Q: What does DFT-HSE06 give for rhombohedral CdGa4Bi4O (R3m, no. 160)?
A: The electronic DOS in a window of about ±0.2 eV centered on the Fermi energy is 0.050 states/eV per atom.

Task: estimate the rMS-RPBEl result for monoclinic TaTiSi4 (Cm, no. 8).
Answer: electronic DOS in a window of about ±0.2 eV centered on the Fermi energy 0.418 states/eV per atom

Q: What does DFT-r2SCAN give for AgInSe2 (R-3m) (-0.75% uniaxial strain along [1-100])?
A: The mean atomic volume is 22.5 Å³/atom.
Measurements on unstrained AgInSe2 (I-42d) find a volume of 27.27 Å³/atom (diffraction).

Q: What does DFT-PBEsol give for cubic MgTiIrTl (F-43m, no. 216)?
A: The formation energy from the elements is -0.19 eV atom⁻¹.

Q: What does DFT-PBEsol give for cubic perovskite BaNbO3 (Pm-3m, no. 221)?
A: The mean atomic volume is 13.5 Å³/atom.
When BaNbO3 (Pm-3m) is measured, the volume is 13.18 Å³/atom (diffraction).

Q: What does DD-r2SCANH give for rhombohedral LiYOSe (R3m, no. 160)?
A: The theoretical energy gap is 3.75 eV.

Task: estimate the DFT-HSE06 result for orthorhombic CuSbTe (Pmn21, no. 31).
Answer: formation energy from the elements 0.00 eV atom⁻¹

Task: estimate the DFT-PBEsol result for Ba2CaCl6 (P-62m) (remark: without LO-TO splitting).
Answer: highest-frequency Γ mode without LO–TO splitting 235 cm^-1

Q: What does DFT-PBEsol give for tetragonal B2CTe (I-42d, no. 122)?
A: The bulk modulus B is 175 GPa.

Q: What does DFT-PBEsol give for HfSi (Cmcm) (remark: without LO-TO splitting)?
A: The highest-frequency Γ mode without LO–TO splitting is 420 cm^-1.

Task: estimate the DFT-HSE06 result for tetragonal AlB2N3 (P-4m2, no. 115) (ε_biax = +1.5% in the (001) plane).
Answer: theoretical E_g^dir 4.492 eV, E_strain 6.340 meV/atom and mean in-plane stress (negative in compression) 9.489 GPa

Q: What does DFT (LDA) give for trigonal InGa2Al3As6 (P3m1, no. 156)?
A: The mean atomic volume is 23.1 Å³/atom.

Task: estimate the PBEsol+DMFT result for monoclinic Mn3Pd2PtNi6 (C2/m, no. 12).
Answer: maximum long-time d-shell magnetic moment in the paramagnetic phase 3.730 μB and largest unscreened (instantaneous) d-shell local moment 3.856 μB

Task: estimate the DFT-PBEsol result for rhombohedral Au3TaSSe3 (R3m, no. 160).
Answer: formation energy from the elements -0.31 eV atom⁻¹

Q: What does PET-OMat-S (machine-learned potential) give for ZrHfNiSi3 (Amm2)?
A: The polycrystalline shear modulus in the Voigt-Reuss-Hill approximation is 58.20 GPa, the Hill Young's modulus E_H is 150.4 GPa, the Poisson's ratio (Hill) is 0.292, the v_L (polycrystal) is 5.302 km/s, the v_t (polycrystal) is 2.874 km/s and the Θ_D (elastic) is 377.3 K.

Q: What does DFT-r2SCAN give for trigonal Cd3Zn5S5Se3 (P3m1, no. 156) (cell parameters taken from Mg3Zn5S5Se3)?
A: The theoretical energy gap is 1.70 eV.